Computed values

Compound	Symmetry	Case	Functional	Result	expt.
NaCuAs	P4/nmm, no. 129	-	GGA-PBE	energy of formation -0.27 eV per atom	-
YAuSi	P63/mmc	-	r²SCAN	states at Fermi level 0.437 per eV per atom	-
CaPdIn4	Pmma, no. 51	-	r²SCAN	density 7.08 g/cm³; energy above competing phases 59 meV/atom; cohesive energy 3.11 eV/atom; states at Fermi level 0.34 per eV per atom	-
Li4Sr3Ti2N6	C2/m, no. 12	-	HSE	theoretical least direct gap 2.80 eV	-
Hg2O	C2/c	temperature: 600	scattering in proportion to the density of states in r2SCAN with spin-orbit coupling	Seebeck coefficient without doping at 600 K, with scattering in proportion to the density of states -399 μV/K	-
Mg4Rh7P6	Im-3m, no. 229	-	PBEsol, at 300 K with vibrations	volume at 300 K with vibrations by PBEsol 14.17 Å³ per atom	volume = 14.18 Å³/atom (diffraction)
MnGe3Se4	R3m, no. 160	-	r2SCAN+rVV10	density-of-states mass of the electrons 0.53 mₑ; electron mass in the lightest direction 0.21 mₑ; electron mass in the heaviest direction 0.34 mₑ; electrons' distance to the next band at their edge 0.00 eV; density-of-states mass of the holes 0.15 mₑ; hole mass in the lightest direction 0.07 mₑ	-
YbCu2Ge2	I4/mmm, no. 139	-	GGA-PBEsol	ratio of the highest to the lowest resistivity by direction 1.50; phonon-limited resistivity at 300 K along the best direction 7.61 μΩ cm; resistivity at 300 K of a square wire 8 nm wide 16.9 μΩ cm; Drude lifetime of the electrons at 300 K 20.6 fs; plasma energy in PBEsol 4.92 eV; phonon-limited resistivity at 77 K by Ziman's formula 1.79 μΩ cm	-
Sc4Se5	I4/m, no. 87	-	r2SCAN, from the optical spectrum	plasma energy of the free electrons 3.58 eV	-
Ca2HfTaN4	R-3m, no. 166	-	r²SCAN	volume 12.5 Å³ per atom	-
NaAuBr4	I4/mcm	-	r2SCAN+rVV10	lowest optical vibration 37 cm⁻¹; highest vibration at Γ, with the longitudinal shift 238 cm⁻¹; frequency of Na in step with its own copies 117 cm⁻¹	-
LiSrBi	P63/mmc	temperature: 600, bands: hse06, carriers: electrons, doping: 19	strained cells' levels (r2SCAN, without spin-orbit coupling)	electrons' deformation potential 2.1 eV	-
RbY3S4	R-3m, no. 166	-	r²SCAN	resistivity at 300 K 80.0 μΩ cm	-
alpha-Mg2GeO4	-	temperature: 300, bands: hse06, carriers: electrons, doping: 19	strained cells' levels (r2SCAN, without spin-orbit coupling)	electrons' deformation potential 3.2 eV	-
YH2Se2Br	P2_1/m, no. 11	-	r²SCAN	hole mass in the heaviest direction 17.47 mₑ; holes' distance to the next band at their edge 0.59 eV; electrons' least distance to the next band, among the states near their edge 0.62 eV; holes' least distance to the next band, among the states near their edge 0.48 eV; electron mass in the lightest direction within the layers in r2SCAN 0.43 mₑ; ratio of the heaviest to the lightest electron mass within the layers in r2SCAN 2.8	-
Li6AuZn	Fm-3m, no. 225	-	a learned potential, quasi-harmonic to first order, on a structure that the potential relaxed and DFT didn't	mean linear thermal expansion at 300 K by a learned potential 38.2 10⁻⁶/K; mean Grüneisen parameter at 300 K by a learned potential 1.35; thermal pressure coefficient at 300 K by a learned potential 3.07 MPa/K; thermal expansion along a at 300 K by a learned potential 38.2 10⁻⁶/K; thermal expansion along b at 300 K by a learned potential 38.2 10⁻⁶/K; thermal expansion along c at 300 K by a learned potential 38.2 10⁻⁶/K	-
Rb2CuTaS4	Fddd	-	HSE	theoretical least direct gap 3.60 eV	-
CaIrInH6	F-43m	-	r²SCAN	net moment 0.00 μB per atom	-
Rb2NbVO6	C222_1, no. 20	-	r²SCAN	energy of formation -2.62 eV per atom	-
filled β-cristobalite-type CsTaN2	-	-	r²SCAN	electronic permittivity 5.71; lowest optical vibration at Γ -90 cm⁻¹; highest vibration at Γ, with the longitudinal shift 1123 cm⁻¹	-
Cd3UO6	P2_1/c, no. 14	temperature: 300	r²SCAN	share of the heat-carrying phonons' scattering that is by four-phonon collisions at 300 K by the Boltzmann equation in r2SCAN 29 %; free path beyond which half of the heat is carried at 300 K by the Boltzmann equation in r2SCAN 2.0 nm	-
TiGaAl	I4_1/amd, no. 141	-	r²SCAN	net moment 0.00 μB per atom	-
ZnSb2	Pna2_1, no. 33	-	r2SCAN, of the electrons alone, at long wavelengths	birefringence 0.102; refractive index 3.580	-
ordered ReSe0.75S1.25	P1, no. 1	-	r2SCAN+rVV10	net moment 0.00 μB per atom	-